First-principles data

Gd2Ni2In (space group P4/mbm) by PBEsol → magnetization M 2.84 μB/atom
orthorhombic UO2Br (space group Cmcm, no. 63), +1.6% uniaxial strain along [100] by rVV10 → magnetization M 0.25 μB/atom
orthorhombic Zr2VN3 (space group Immm, no. 71), +1% uniaxial strain along [100], other dimensions held by PBEsol → magnetization M 0.20 μB/atom
orthorhombic Ti3CrCN (space group Amm2, no. 38), spins up-up-down by PBEsol → magnetization M 0.02 μB/atom
Hf2MoMn3 (space group R-3m) by PBEsol → magnetization M 0.41 μB/atom
Co6PtGe4 (space group P3m1) by HSE06 (remark: doubtful: this method may have relaxed the cell to another structure than the given one) → magnetization M 0.83 μB/atom
orthorhombic Ti2FeCo2 (space group Immm, no. 71), +2% uniaxial strain along [001] by vdW-DF2 → magnetization M 0.23 μB/atom
inverse Heusler Mn2CoAl (space group F-43m), +1.8% shear strain between [110] and [001] by HSEsol (remark: doubtful) → magnetization M 0.50 μB/atom; vs expt.: unstrained Mn2CoAl (F-43m): saturation moment per atom = 0.5 μB (polycrystal, 5 K, SQUID magnetometry)
triclinic La4Ga3FeO12 (space group P-1, no. 2) by LDA → magnetization M 0.25 μB/atom
Pb2CrWO6 (space group Fm-3m), -0.8% uniaxial strain along [110] by HSE06 → magnetization M 0.20 μB/atom
trigonal Co6NiSn2Si2 (space group P3m1, no. 156), on the lattice of Co6NiGe2Si2 by mBEEF → magnetization M 0.46 μB/atom
Eu2H3Cl (space group P-3m1), +1.6% biaxial strain in the (0001) plane by PBEsol → magnetization M 2.33 μB/atom
trigonal Rb2AgCrI6 (space group P-3m1, no. 164) by r2SCAN → magnetization M 0.30 μB/atom
tetragonal PtCo4 (space group I4/m, no. 87) by LDA → magnetization M 1.40 μB/atom
orthorhombic CsNiO2 (space group Cmcm, no. 63), spins alternating (110) planes by PBEsol → magnetization M 0.00 μB/atom
tetragonal Zr5Au4Co (space group P4/mmm, no. 123) by r2SCAN → magnetization M 0.21 μB/atom
AlB2-type MnB2 (space group P6/mmm) by r2SCAN+SOC (remark: not the ground state) → magnetization M 0.96 μB/atom; vs expt.: saturation moment per atom = 0.0833 μB (AlB2 type, bulk magnetic measurements)
tetragonal FeIr6Cu (space group P4/mmm, no. 123) by LDA → magnetization M 0.00 μB/atom
monoclinic RhCo2Ni8 (space group C2/m, no. 12) by MS-B86bl → magnetization M 0.91 μB/atom
monoclinic Ta4RuCo7 (space group P2/m, no. 10), +1.2% biaxial strain in the (001) plane by GAM → magnetization M 0.67 μB/atom
Mn3PtPdNi7 (space group Pmmm), at 6 GPa by LDA+SOC → magnetization M 1.03 μB/atom
trigonal TlNiGaF6 (space group P312, no. 149) by SCAN+rVV10 → magnetization M 0.22 μB/atom
tetragonal Ni5LiP (space group P4/mmm, no. 123) by HSE06 (remark: doubtful: the cells may be in different spin or electronic states, so their differences needn't come from the stated change) → magnetization M 0.18 μB/atom
Cu2MnHfS4 (space group Fmm2) by mBEEF → magnetization M 0.00 μB/atom
tetragonal MnCuZn6 (space group P4/mmm, no. 123), +3% biaxial strain in the (001) plane, other dimensions held by PBEsol+SOC → magnetization M 0.40 μB/atom
rhombohedral BaRhF6 (space group R-3m, no. 166) by r2SCAN → magnetization M 0.12 μB/atom
Ba2RuFeO6 (space group Fm-3m), -1.5% uniaxial strain along [111] by v2-sregTM → magnetization M 0.76 μB/atom
rhombohedral Cr2GaN (space group R3m, no. 160), spins alternating (11-20) planes by HSE06 → magnetization M 0.00 μB/atom
cubic Co5O8 (space group F-43m, no. 216) by MVS → magnetization M 0.38 μB/atom
rhombohedral PuB2C (space group R-3m, no. 166) by r2SCAN → magnetization M 1.17 μB/atom
BaVNiAs2 (space group I-4m2), spins parallel by r2SCAN → magnetization M 0.24 μB/atom
rhombohedral Na2MnTeO6 (space group R3, no. 146), spins alternating (10-10) planes by r2SCAN → magnetization M 0.00 μB/atom